{"formula": "Ga2Mo2Ti", "sg": "P4/mbm", "xc": "DFT-PBEsol", "formation energy [eV/atom]": -0.3}
{"formula": "zinc-blende GaP", "sg": "F-43m", "case": "Co substituting for Ga, 1 in 27", "xc": "DFT-PBEsol", "remark": "doubtful", "computed widest gap near the Fermi level [eV]": 0.728, "experiment": "undoped GaP (zinc blende, F-43m): band gap = 2.26 eV (indirect)"}
{"formula": "CsHS (cesium hydrosulfide)", "sg": "I4/m", "case": "(101) surface plane, slab thickness = 12.0 Å", "xc": "DFT-PBEsol", "surface energy [J/m2]": 0.2}
{"formula": "Cr2Rh", "sg": "Fd-3m", "case": "Au-on-Rh substitution, site fraction 1/8", "xc": "r²SCAN-L", "density of states within about 0.4 eV of the Fermi level [states/eV per atom]": 0.936}
{"formula": "Al5As4InSb2", "sg": "Pm", "xc": "DFT (r2SCAN)", "mean distance from Sb to its 4 nearest neighbours [Å]": 2.640, "mean distance from As to its 4 nearest neighbours [Å]": 2.525}
{"formula": "As2BiPSb2Sc6", "sg": "C2/m", "xc": "SCAN", "density of states within about 0.4 eV of the Fermi level [states/eV per atom]": 0.210}
{"formula": "Ag4AlZn5(110) surface", "sg": "P4/mmm", "case": "slab thickness = 3.9 Å", "xc": "DFT-PBEsol", "remark": "doubtful", "density of states within about 0.2 eV of the Fermi level [states/eV per atom]": 0.300}
{"formula": "CoGe4Ir(101) surface", "sg": "P4/mmm", "case": "slab thickness = 10.0 Å", "xc": "hybrid DFT (HSE06)", "remark": "doubtful: it includes the strain energy of another functional's geometry", "surface energy [J/m2]": 1.0}
{"formula": "Pd5Al3", "sg": "Pbam", "case": "Au substituting for Pd (next to 5 Al and 7 Pd), 1 in 20", "xc": "hybrid DFT (HSE06)", "density of states within about 0.4 eV of the Fermi level [states/eV per atom]": 0.282}
{"formula": "Mg3Au", "sg": "P31m", "case": "Ag substituting for Au, 1 in 18", "xc": "DFT-PBEsol", "substitution energy [eV]": 1.1}
{"formula": "gallium-III", "sg": "I4/mmm", "xc": "r²SCAN+rVV10", "volume [Å³/atom]": 18, "experiment": "Ga (Cmcm): volume = 18.63 Å³/atom (220 K, diffraction)"}
{"formula": "PbTiO3 (lead titanate)", "sg": "P21/m", "case": "neutral O vacancy defect (1-fold site), 30 atoms per supercell", "xc": "r²SCAN+rVV10", "computed widest gap near the Fermi level [eV]": 1.814, "computed gap between filled and empty levels [eV]": 1.144}
{"formula": "S2Sb", "sg": "C2/m", "case": "Bi-on-Sb substitution (site 2 of 2), site fraction 1/12", "xc": "r²SCAN+D3(BJ)", "substitution energy [eV]": -0.3}
{"formula": "Cd7S5Se3Zn", "sg": "P3m1", "case": "P-on-Se substitution (site 1 of 3), site fraction 1/9", "xc": "DFT (r2SCAN)", "lattice constant a [Å]": 4.157, "lattice constant c [Å]": 27.52, "mean distance from the doped site to its 4 nearest neighbours [Å]": 2.490, "change in volume per atom [%]": -0.633}
{"formula": "LaNbO6Ti", "sg": "C2", "case": "S-on-O substitution (site 2 of 6), site fraction 1/24", "xc": "DFT-PBEsol", "remark": "doubtful: the cells may differ in a second way, such as a distortion that only some of them made, so their differences needn't come from the stated change", "substitution energy [eV]": 3.3}
{"formula": "BiC2Sb3Y8", "sg": "Amm2", "xc": "DFT (r2SCAN)", "density [g/cm³]": 5.985, "mean distance to the nearest neighbour [Å]": 2.640, "lattice constant a [Å]": 6.786, "lattice constant b [Å]": 6.786, "lattice constant c [Å]": 15.78, "mean distance from Sb to its 9 nearest neighbours [Å]": 3.318}
{"formula": "O8Sr2Ti3", "sg": "C2/m", "case": "Sc-on-Ti substitution (site 2 of 2), site fraction 1/6", "xc": "DFT (r2SCAN)", "substitution energy [eV]": 1.8}
{"formula": "Sr4Zn3SF13", "sg": "P-62m", "case": "middle pair", "xc": "hybrid DFT (HSE06)", "remark": "doubtful: the cell's symmetry or starting geometry may have kept it from a lower structure", "shortest distance between the two S atoms [Å]": 4.015}
{"formula": "Al5Co2Ni2Pt(101) surface", "sg": "P4/mmm", "case": "slab thickness = 8.3 Å", "xc": "DFT-PBEsol", "work function [eV]": 4.2}
{"formula": "OPb2SnSr", "sg": "P4/mmm", "xc": "optPBE-vdW", "elastic Debye temperature [K]": 199.9}
{"formula": "trirutile Bi2MgO6", "case": "Ti-on-Mg substitution, site fraction 1/4", "xc": "r²SCAN+SOC", "substitution energy [eV]": -2.8}
{"formula": "η-Fe5Si3", "case": "Al-on-Fe substitution (15-fold site), site fraction 1/20", "xc": "r²SCAN+rVV10", "density of states within about 0.4 eV of the Fermi level [states/eV per atom]": 0.620, "spin polarisation near the Fermi level [%]": -55.25, "largest spin moment on one atom [μB]": 2.303}
{"formula": "Zr2TiS4Se2", "sg": "Cm", "xc": "r²SCAN+D3(BJ)", "bulk modulus [GPa]": 38}
{"formula": "Hf2Se10TiZr2", "sg": "Cm", "case": "2D sheet, 2-layer slab", "xc": "HSE06+D3", "mean distance to the nearest neighbour [Å]": 2.628, "height between the outermost atoms [Å]": 9.492, "mean spacing of the layers [Å]": 6.303}